Computed values

Task: estimate the rev-vdW-DF2 result for HgO [C2].
Answer: average volume per atom 16.6 Å³ per atom
Measurements on HgO (Imm2) find a volume of 16.13 Å³/atom (diffraction).

Q: What does HSEsol give for monoclinic ordered Sn0.5Ge0.5 [Cm, no. 8]?
A: The density of states within about 0.4 eV of the Fermi energy is 0.054 states/eV per atom.

Task: estimate the PET-OMAD-S (machine-learned potential) result for orthorhombic ZrTaAu8 [Cmmm, no. 65].
Answer: enthalpy of formation -0.18 eV atom⁻¹

Q: What does HSE give for the (100) surface of PbO2 [C2/m] (7.8 Å film) (remark: doubtful: it includes the strain energy of another functional's geometry)?
A: The surface formation energy is 0.66 J/m^2.

Q: What does GGA-PBEsol give for the orthorhombic USi (010) surface [Pnma, no. 62] (5.2-Å-thick slab)?
A: The mean nearest-neighbor separation is 2.468 Å, the slab thickness between the outermost nuclei is 3.823 Å and the shortest nearest-neighbor distance is 2.401 Å.

Q: What does GGA-PBEsol give for the point defect V_N[0] (site 1 of 4) in triclinic ordered Hf0.875Zr0.125N [P-1, no. 2] (32-site supercell, all Δμ = 0 relative to the elemental phases)?
A: The ΔEf is 3.28 eV.

Task: estimate the HSE result for the monoclinic CsZnInP2 (110) surface [C2/m, no. 12] (11.9-Å-thick slab).
Answer: theoretical band gap Eg 1.41 eV

Task: estimate the rVV10 result for Se substituting for Te in TaSiTe [P4/nmm] (1 in 8).
Answer: energy of substitution -0.57 eV

Task: estimate the r2SCAN+D3(BJ)-ATM result for the orthorhombic In2Al3P3As2 (010) surface [Imm2, no. 44] (8.1-Å-thick slab).
Answer: ionisation energy 5.35 eV

Task: estimate the EV93 result for the point defect V_C[0] in hexagonal Ta3NbC2N2 [P-6m2, no. 187] (simulation box of 32 atoms).
Answer: density of states within about 0.4 eV of the Fermi energy 0.448 states/eV per atom

Task: estimate the PBEsol+DMFT result for alpha′-CoFe.
Answer: maximum PM-phase persistent d-shell moment 2.403 Bohr magnetons and largest instantaneous d-electron local moment 2.672 Bohr magnetons

Q: What does GGA-PBEsol give for Si2GeO6 [C2]?
A: The energy relative to the composition-weighted average of SiO2 and GeO2 in their P3221 forms is 10.22 meV/atom.

Q: What does DFT-LDA give for a neutral Sn-on-Br antisite (2-fold site) in SnBr2 [P63/m] (36-atom cell)?
A: The net μ_spin per cell is 0.998 Bohr magnetons and the max. atomic spin moment ms is 0.245 Bohr magnetons.

Task: estimate the HSE12 result for the orthorhombic RhPt3In (001) surface [Cmcm, no. 63] (5.9-Å-thick slab).
Answer: E_vac − EF 5.11 eV

Q: What does r²SCAN give for pyrite-type SnN2?
A: The enthalpy of formation is 0.35 eV atom⁻¹.

Q: What does vdW-DF-C09 give for the point defect V_Zn[0] (4-fold site) in orthorhombic Zn2TiO4 [Imma, no. 74] (simulation box of 28 atoms) (remark: doubtful: the moment doesn't fit the electron count, so bands are partly filled on this k-mesh)?
A: The net μ_spin per cell is 1.243 Bohr magnetons and the max. atomic spin moment ms is 0.127 Bohr magnetons.